Calculated properties

revPBE+D3 run on PtAs2 (space group Pa-3) finished: formation energy from the elements = -0.53 eV/atom; vs experiment: formation enthalpy = -176 kJ/mol (give or take 0.051, at 298 K, from decomposition pressures by torsion effusion)
vdW-DF3-opt2 run on TlAsSe2 (space group P21/c) finished: formation energy from the elements = -0.23 eV/atom
r2SCAN+D4 run on alpha-BeO4S finished: formation energy from the elements = -2.02 eV/atom; vs experiment: formation enthalpy = -286 kcal/mol (298 K)
hybrid DFT (HSE06) run on Mg3N4SiSr (space group I4_1/a, No. 88) finished: formation energy from the elements = -1.04 eV/atom
r2SCAN+D3 run on Co3V (space group P6_3/mmc, No. 194) finished: formation energy from the elements = -0.05 eV/atom
HSE06+D3 run on B6P (space group R-3m, No. 166) finished: formation energy from the elements = -0.33 eV/atom; vs experiment: formation enthalpy = -129.7 kJ/mol (298 K, from white phosphorus; uncertainty up to 25 kcal/mol; assumed Debye temperature used, vapour equilibrium)
DFT (r2SCAN) run on yellow-phase CsI3Pb finished: formation energy from the elements = -1.21 eV/atom; vs experiment: formation enthalpy = -538.9 kJ/mol, or -1.117 eV/atom (solution calorimetry in DMSO)
optB88-vdW run on Dy4GaS9Sb (space group Aea2, No. 41) finished: formation energy from the elements = -1.70 eV/atom
hybrid DFT (HSE06) run on cubic O2Zr finished: formation energy from the elements = -3.54 eV/atom; vs experiment: O2Zr (phase not stated): formation enthalpy = -1097 kJ/mol, or -3.79 eV/atom (298 K)
RPA run on ClTl (space group Pm-3m, No. 221), structure from r2SCAN with the rVV10 vdW correction finished: formation energy from the elements = -1.16 eV/atom; vs experiment: formation enthalpy = -48.6 kcal/mol (298 K)
hybrid DFT (HSE06) run on rocksalt LaS finished: formation energy from the elements = -2.35 eV/atom; vs experiment: formation enthalpy = -109 kcal/mol (298 K)
BEEF-vdW run on AuITe (space group P2_1/c, No. 14) finished: formation energy from the elements = -0.12 eV/atom